crystal; space group; case; method; remark; result; experiment
B2NP; R3m; -; PBE; -; volume 8.9 Å³ per atom; -
FeB-type titanium monosilicide; -; (100)-oriented surface, slab thickness = 6.5 Å; PBE; -; work function 2.95 eV; -
W2S3Se; P3m1; neutral vacancy on the Se sublattice (V_Se), 24-atom supercell, referenced to the pure elements; r2SCAN+D3(BJ)-ATM+SOC; doubtful: it includes the strain energy of another functional's geometry; formation energy 2.63 eV; -
Hf4Al2CN; P-3m1; neutral vacancy on the Al sublattice (V_Al), 32-atom supercell, referenced to the pure elements; PBE; -; formation energy 3.04 eV; -
oP10-iron tetraboride; -; (001)-oriented surface, slab thickness = 9.0 Å; r2SCAN; doubtful; work function 5.45 eV; -
MoReS4; Pmma; -; PBE+D3(BJ); -; volume 17.0 Å³ per atom; -
CoAgAl2; P4/mmm; (110) surface, 4.0 Å film; PBEsol; -; magnetic moment 0.13 μB per atom; -
SiSn; R-3m; -; LDA; -; density of states within about 0.4 eV of the Fermi level 0.234 states/eV per atom; -
Mg2Cd2HgS5; R3m; -; PBE+D3; -; hole mass (harmonic mean over directions) 0.396 m_e; -
AgCl; P63mc; (10-10) surface, 3.6 Å film; rSCAN; -; ionization energy 5.77 eV; AgCl (Fm-3m): ionisation energy 6 eV (photoemission threshold)
W2Mo3; C2/m; -; PET-MAD-S 1.6 (machine-learned potential); -; volume 15.9 Å³ per atom; -
Sr4Ca4Sn3Ge; Pm; -; PBEsol; -; volume 32.8 Å³ per atom; -
Pd2Ni3; C2/m; (001)-oriented surface, slab thickness = 16.4 Å; PBE; -; magnetic moment 0.57 μB per atom; -
IrCuAl4; I422; (100)-oriented surface, slab thickness = 9.1 Å; vdW-DF-cx; doubtful: it includes the strain energy of another functional's geometry; surface energy 1.85 J/m²; -
SnPb2SiGe4; I-4; -; PBEsol; -; formation energy 0.17 eV per atom; -
zinc-blende CdS; F-43m; -; PBE+D3(BJ); -; highest zone-centre vibration of the computed cell 286.9 cm⁻¹; -
Re4S3Se2Te3; Cm; -; rev-vdW-DF2; -; density of states within about 0.4 eV of the Fermi level 0.324 states/eV per atom; -
Cs2HF; R-3m; -; PBEsol+D3(BJ); -; computed band gap 3.04 eV; -
BaCaNb2O6; P4/mmm; -; PBE; -; density of states within about 0.4 eV of the Fermi level 0.247 states/eV per atom; -
distrontium cuprate (Sr2CuO3); Immm; (001)-oriented surface, slab thickness = 12.7 Å; PBE; -; surface energy 0.59 J/m²; -
molybdenum (Mo); -; (110)-oriented surface, slab thickness = 11.1 Å; PBE; -; density of states within about 0.2 eV of the Fermi level 0.844 states/eV per atom; -
ScAu2In; -; (110) film, about 7 Å thick; LDA; -; work function 4.47 eV; -
InGa2As3; Imm2; (100)-oriented surface, slab thickness = 8.1 Å; PBE0@PBE; -; ionization energy 5.64 eV; -
anatase TiO2; I41/amd; neutral O vacancy, 30-atom cell; r2SCAN; doubtful: the moment doesn't fit the electron count, so bands are partly filled on this k-mesh; "computed widest gap near the Fermi level 2.813 eV; computed gap between filled and empty levels 0.000 eV"; undoped TiO2 (anatase, I41/amd): band gap 3.28 eV (commercial powder, 9 m2/g)
TiPtSi; Pnma; (001) surface, 7.3 Å film; PET-MAD-S 1.6+D3(BJ) (machine-learned potential); -; surface energy 2.84 J/m²; -
HfTiGa4; I-4m2; neutral Hf antisite on the Ga site (Hf_Ga) (next to 6 Ga, 2 Hf and 4 Ti), 24-atom simulation cell; PBEsol; -; density of states within about 0.4 eV of the Fermi level 0.452 states/eV per atom; -
MnFeGaBi; Pmn21; (100) surface, 6.2 Å film; PBEsol; -; work function 4.29 eV; -
W3MoSe4Te4; P3m1; Br on the Se site (Br_Se) (site 3 of 4), 1 of 12 replaced; MACE-MPA-0+D3(BJ) (machine-learned potential); -; substitution energy 0.62 eV; -
1T-nickel ditelluride; P-3m1; (10-10)-oriented surface, slab thickness = 10.0 Å; PBEsol; -; work function 4.78 eV; NiTe2 (P-3m1): work function 4.5 eV (single crystal, (0001) face, 300 K, low-energy cutoff in two-photon photoemission)
palladium ditelluride (PdTe2); Pa-3; (001)-oriented surface, slab thickness = 16.9 Å; PBEsol; doubtful: it includes the strain energy of another functional's geometry; surface energy 0.47 J/m²; -
WGeSi; I4mm; (110)-oriented surface, slab thickness = 11.5 Å; rSCAN; -; density of states within about 0.2 eV of the Fermi level 0.555 states/eV per atom; -
Mg3Se2S; Cmc2_1; (010)-oriented surface, slab thickness = 3.6 Å; PBEsol; -; electron affinity 2.99 eV; -